Compound & Symmetry & Case & Method & Remark & Result & measured \\
\hline
moganite (SiO2) & C2/c & +1.5% biaxial strain in the (010) plane & DFT-r2SCAN & - & atomic volume 13.1 Å3/atom & unstrained SiO2 (C2/c): volume = 12.67 Å³/atom (298 K, diffraction) \\
Al4InNAs4 & Imm2 & - & r2SCAN+rVV10 & - & hole effective mass m_h* harmonically averaged over directions 0.364 mₑ; ΔE_mix vs. Imm2 In5NAs4 and Imm2 Al5NAs4 -23.51 meV atom⁻¹ & - \\
tetragonal Cu2HgSiSe4 & I-42m & biaxially strained by -4.5% in the (001) plane, cell otherwise fixed & DFT-PBEsol & - & strain energy 47.86 meV atom⁻¹; ⟨σ_∥⟩ (tension positive) -8.619 GPa & - \\
Y2GaC & R-3m & - & DFT-PBEsol & without LO-TO splitting & highest phonon wavenumber at q = 0 (without LO–TO splitting) 432 1/cm & - \\
monoclinic ZnN2F2 & C2/m & - & TASK & - & calculated energy band gap 6.33 eV & - \\
orthorhombic V2Fe & Fddd & - & DFT-HSE06 & - & calculated energy band gap 0.00 eV & - \\
Ti2Se & P63/mmc & - & MACE-MPA-0 (machine-learned potential) & - & enthalpy of formation -0.67 eV per atom & - \\
rhombohedral Y3N2 & R-3m & - & DFT-HSE06 & - & enthalpy of formation -1.42 eV per atom & - \\
Ti3Mo3Al2 & Pmm2 & - & MACE-MPA-0 (machine-learned potential) & without LO-TO splitting & highest phonon wavenumber at q = 0 (without LO–TO splitting) 319 1/cm & - \\
rhombohedral MgGeSe3 & R-3 & - & DFT-HSE06 & - & calculated energy band gap 0.57 eV & - \\
monoclinic Pb3HgTe4 & Pm & - & TM & - & m_e* 0.31 mₑ & - \\
monoclinic BiO2 & C2/c & ε_[100] = -1.6%, uniaxial & DD-RSH-CAM & - & calculated energy band gap 2.90 eV & unstrained BiO2 (C2/c): optical gap = 2.0 eV (at an unstated temperature) \\
alpha-quartz GeO2 & P3121 & +3% biaxial strain in the (0001) plane & DFT-PBEsol & - & atomic volume 14.3 Å3/atom & unstrained GeO2 (P3221): volume = 13.53 Å³/atom (diffraction) \\
rock-salt NaF & Fm-3m & - & rev-vdW-DF2 & - & atomic volume 12.6 Å3/atom & volume = 12.44 Å³/atom (303 K, diffraction) \\
trigonal Ru2Ni & P-3m1 & ε_biax = +1.6% in the (0001) plane & PET-OMat-S (machine-learned potential) & - & atomic volume 13.3 Å3/atom & - \\
GdIr2Si2 & I4/mmm & -1% biaxial strain in the (001) plane & HSEsol & - & DOS near E_F (about ±0.4 eV) 0.246 states/eV per atom; max. atomic spin moment m_s 7.143 μB; strain energy 4.567 meV atom⁻¹; ⟨σ_∥⟩ (tension positive) -4.569 GPa & - \\
BaSrSn2N4 & I-4 & -1% uniaxial strain along [110] & r2SCAN+rVV10 & - & calculated min. direct gap 1.677 eV & - \\
rhombohedral Cd2Zn2S3Se & R3m & - & DFT-HSE06 & - & calculated energy band gap 2.20 eV & - \\
YLu3Sb2Se2 & Cm & on the lattice of YLu3Sb2Te2 & optPBE-vdW & - & DOS near E_F (about ±0.2 eV) 0.460 states/eV per atom & - \\
trigonal Ge3S4Te2 & P3m1 & - & DFT (LDA) & - & DOS near E_F (about ±0.2 eV) 0.437 states/eV per atom & - \\
AlGaV2O8 & C2/m & - & DFT-PBEsol & - & lowest ω_opt(Γ) (< 0 if imaginary) 169.3 1/cm & - \\
monoclinic La4Ir4NiPd & C2/m & - & SevenNet-0 (machine-learned potential) & - & isotropic shear modulus μ (Hill approximation) 16.90 GPa; Young's modulus (Voigt–Reuss–Hill average) 47.81 GPa; maximum phonon frequency at Γ (simulation cell) 224.9 1/cm; ΔE_mix vs. Immm La2Ir2Ni and Immm La2Ir2Pd 2.711 meV atom⁻¹; Voigt-Reuss-Hill Poisson ratio ν_VRH 0.414; speed of sound (longitudinal, polycrystalline) 3.211 km/s & - \\
orthorhombic WAg3 & Pmmm & - & EAM (force field) & - & lowest ω_opt(Γ) (< 0 if imaginary) 50.08 1/cm & - \\
ilmenite-type NaNbO3 & R-3 & +2% biaxial strain in the (0001) plane & DFT-r2SCAN & - & lowest ω_opt(Γ) (< 0 if imaginary) 164.9 1/cm; average electronic part of the relative permittivity 3.755; mean long-wavelength refractive index 1.938; signed birefringence (n_ε − n_ω) -0.397 & - \\